{"compound": "In4PAs3", "space_group": "Amm2", "method": "PBEsol", "volume [Å³/atom]": 27.5}
{"compound": "L12 AlCu3", "method": "PBEsol", "volume [Å³/atom]": 12.0}
{"compound": "CuAu-ordered Ga2AsP", "space_group": "P-4m2", "method": "PBEsol", "volume [Å³/atom]": 21.3}
{"compound": "Ti2FeNi3O8", "space_group": "C2/m", "method": "PBEsol", "volume [Å³/atom]": 10.2}
{"compound": "wurtzite GaN", "space_group": "P63mc", "method": "PBEsol", "volume [Å³/atom]": 11.4, "measured": "volume 11.52 Å³/atom (diffraction)"}
{"compound": "Zr3MoC4", "space_group": "C2/m", "method": "PET-OMAD-S (machine-learned potential)", "volume [Å³/atom]": 11.9}
{"compound": "HfO2", "space_group": "P42/nmc", "method": "PBE", "volume [Å³/atom]": 11.4, "measured": "HfO2 (P21/c): volume 11.53 Å³/atom (diffraction)"}
{"compound": "Mn3Sn", "space_group": "P63/mmc", "method": "SevenNet-l3i5 (machine-learned potential)", "volume [Å³/atom]": 14.3}
{"compound": "Al3Ga3As4P2", "space_group": "Cm", "method": "GFN1-xTB (tight binding)", "volume [Å³/atom]": 22.4}
{"compound": "B1 ScN", "method": "BLYP", "volume [Å³/atom]": 11.8, "measured": "volume 10.94 Å³/atom (diffraction)"}
{"compound": "Ti2CSi", "space_group": "P21/m", "method": "PBE", "volume [Å³/atom]": 13.0}
{"compound": "Al6P5Sb", "space_group": "Pmm2", "method": "PET-MAD-S 1.6 (machine-learned potential)", "volume [Å³/atom]": 21.8}
{"compound": "LiGaS2", "space_group": "P-3m1", "method": "PET-OMAD-S (machine-learned potential)", "volume [Å³/atom]": 16.2, "measured": "LiGaS2 (Pna21): volume 19.90 Å³/atom (diffraction)"}
{"compound": "Sc2InGa3Al6P12", "space_group": "P1", "method": "LDA", "volume [Å³/atom]": 21.1}
{"compound": "HfZrTiGeO8", "space_group": "I-4", "method": "MACE-MPA-0+D3(BJ) (machine-learned potential)", "volume [Å³/atom]": 10.7}
{"compound": "GaAlAs2", "space_group": "P3m1", "method": "PET-MAD-S 1.6+D3(BJ) (machine-learned potential)", "volume [Å³/atom]": 22.5}